Computed values

[PET-OMat-S+D3(BJ) (machine-learned potential)] SbScSe2Te, sheet (remark: without LO-TO splitting): highest Γ-point phonon frequency = 267 cm^-1
[PET-OMAD-S (machine-learned potential)] MgCu6Zn [P4/mmm] (remark: without LO-TO splitting): highest Γ-point phonon frequency = 310 cm^-1
[PBEsol] ThRh2 [P63/mmc], at 1.5 GPa (remark: without LO-TO splitting): highest Γ-point phonon frequency = 158 cm^-1
[PBEsol] Ge2Zn3As2O2 [I4/mmm] (remark: without LO-TO splitting): highest Γ-point phonon frequency = 560 cm^-1
[PBE] NaAsF4 [R-3m] (remark: without LO-TO splitting): highest Γ-point phonon frequency = 437 cm^-1
[PET-OMat-S (machine-learned potential)] orthorhombic Si3NbC4 [Cmmm] (remark: without LO-TO splitting): highest Γ-point phonon frequency = 779 cm^-1
[LDA] cubic Mo2Ir [Fm-3m] (remark: without LO-TO splitting): highest Γ-point phonon frequency = 199 cm^-1
[MACE-MPA-0 (machine-learned potential)] orthorhombic Ga2BAs3 [Imm2] (remark: without LO-TO splitting): highest Γ-point phonon frequency = 389 cm^-1
[PBE] HfSeTe, two-dimensional (2D) nanosheet, biaxial in-plane strain ε = +4.8% (remark: without LO-TO splitting): highest Γ-point phonon frequency = 183 cm^-1
[PBEsol] rhombohedral AgLiCl2 [R-3m], uniaxial strain ∥ [0001]: -0.5% (remark: without LO-TO splitting): highest Γ-point phonon frequency = 278 cm^-1
[MACE-MPA-0 (machine-learned potential)] hexagonal BaZrIr6Si4 [P6/mmm] (remark: without LO-TO splitting): highest Γ-point phonon frequency = 455 cm^-1
[SevenNet-l3i5+D3(BJ) (machine-learned potential)] YAlN2 [P-6m2] (remark: without LO-TO splitting): highest Γ-point phonon frequency = 650 cm^-1
[rigid-ion Morse (force field)] hexagonal barium titanium oxide, under uniaxial strain of +2% in the [1-100] direction, other dimensions fixed (remark: without LO-TO splitting): highest Γ-point phonon frequency = 804 cm^-1 [expt.: unstrained BaTiO3 (tetragonal perovskite, P4mm): highest zone-centre phonon 520 cm⁻¹ (powder, 300 K, Raman spectroscopy)]
[PBE] rhombohedral nickel monoaluminide [R-3m], biaxial ε∥ = -0.8%, (0001) plane (remark: without LO-TO splitting): highest Γ-point phonon frequency = 343 cm^-1
[PBEsol] tetragonal CaSrNb2O6 [P4/mmm] (remark: without LO-TO splitting): highest Γ-point phonon frequency = 686 cm^-1
[MACE-MPA-0 (machine-learned potential)] Ni6BSn2 [P-62m] (remark: without LO-TO splitting): highest Γ-point phonon frequency = 494 cm^-1
[PET-MAD-S 1.6+D3(BJ) (machine-learned potential)] hexagonal Y5AlAs6 [P-6m2] (remark: without LO-TO splitting): highest Γ-point phonon frequency = 257 cm^-1
[rigid-ion Morse (force field)] rhombohedral magnesium metastannate [R-3], using the MgTiO3 cell parameters (remark: without LO-TO splitting): highest Γ-point phonon frequency = 823 cm^-1
[MACE-MPA-0 (machine-learned potential)] orthorhombic calcium tellurate [Cmcm] (remark: without LO-TO splitting): highest Γ-point phonon frequency = 790 cm^-1
[PBE] zincblende gallium bismuthide, using the GaSb cell parameters (remark: without LO-TO splitting): highest Γ-point phonon frequency = 198 cm^-1
[PBEsol] SnSb [P6/mmm], at 6 GPa (remark: without LO-TO splitting): highest Γ-point phonon frequency = 167 cm^-1
[PET-OMAD-S (machine-learned potential)] TaNbP2 [P-6m2] (remark: without LO-TO splitting): highest Γ-point phonon frequency = 394 cm^-1
[PBEsol] rhombohedral Mg2TiGeO6 [R3] (remark: without LO-TO splitting): highest Γ-point phonon frequency = 694 cm^-1
[PET-OMat-S (machine-learned potential)] WC [P63mc] (remark: without LO-TO splitting): highest Γ-point phonon frequency = 685 cm^-1
[PBE] B2 CoFe [Pm-3m], -3% uniaxial strain along [110], other dimensions held (remark: without LO-TO splitting): highest Γ-point phonon frequency = 265 cm^-1
[PBEsol] ZrSSe, two-dimensional (2D) nanosheet (remark: without LO-TO splitting): highest Γ-point phonon frequency = 320 cm^-1
[MACE-MPA-0 (machine-learned potential)] Ce2MnN2Cl2 [I4/mmm] (remark: without LO-TO splitting): highest Γ-point phonon frequency = 639 cm^-1
[Stillinger-Weber (force field)] monoclinic Zn6S5Te [Cm] (remark: without LO-TO splitting): highest Γ-point phonon frequency = 456 cm^-1
[PET-OMat-S (machine-learned potential)] WCrO6 [P4/mmm] (remark: without LO-TO splitting): highest Γ-point phonon frequency = 692 cm^-1
[SevenNet-l3i5 (machine-learned potential)] tetragonal HfTaNiSi2 [I-4m2] (remark: without LO-TO splitting): highest Γ-point phonon frequency = 504 cm^-1
[GFN1-xTB (tight binding)] GeSi3 [P2/m], +0.5% uniaxial strain along [100] (remark: without LO-TO splitting): highest Γ-point phonon frequency = 442 cm^-1 [expt.: Si0.75Ge0.25 (diamond-type random alloy, Fd-3m): highest zone-centre phonon 502 cm⁻¹ (film, 300 K, Raman scattering)]
[MACE-MPA-0 (machine-learned potential)] cubic Na3Sb [Fm-3m] (remark: without LO-TO splitting): highest Γ-point phonon frequency = 162 cm^-1